First-principles data

Within GGA-PBEsol, a (100)-oriented Pb₄Se₃Te surface (space group Imm2) (12.4 Å film) is found to have a theoretical direct band gap of 0.655 eV.
Within HSE, a (112̄0)-oriented HgAlSCl surface (space group P3m1) (9.1 Å film) is found to have a theoretical direct band gap of 2.502 eV.
SnGeSb₄Te₈ (space group C2/m) was studied in HSE06@PBE, where its theoretical direct band gap equals 0.521 eV.
The (010) surface of Ca5ZnO6 (space group C2/m) (14.9 Å film) was studied in HISS, where its theoretical direct band gap equals 3.615 eV.
orthorhombic Sb2Se3 (space group Pnma) was studied in HSE06@PBE, where its theoretical direct band gap equals 1.290 eV. When it is measured, the smallest direct gap is 1.17 eV (orthorhombic, 298 K).
a (112̄0)-oriented RbCdInCl₆ surface (space group P312) (13.3 Å film) was studied in GGA-PBEsol, where its theoretical direct band gap equals 3.233 eV.
Within HSE12s, ZrAuIn (space group F4̄3m) is found to have a theoretical direct band gap of 0.795 eV.
a (010)-oriented α-HGaO₂ surface (4.5 Å film) was studied in HSE12, where its theoretical direct band gap equals 5.287 eV. When HGaO2 (Pnma) is measured, the band gap is 4.9 eV (nanostructure, UV-vis absorption).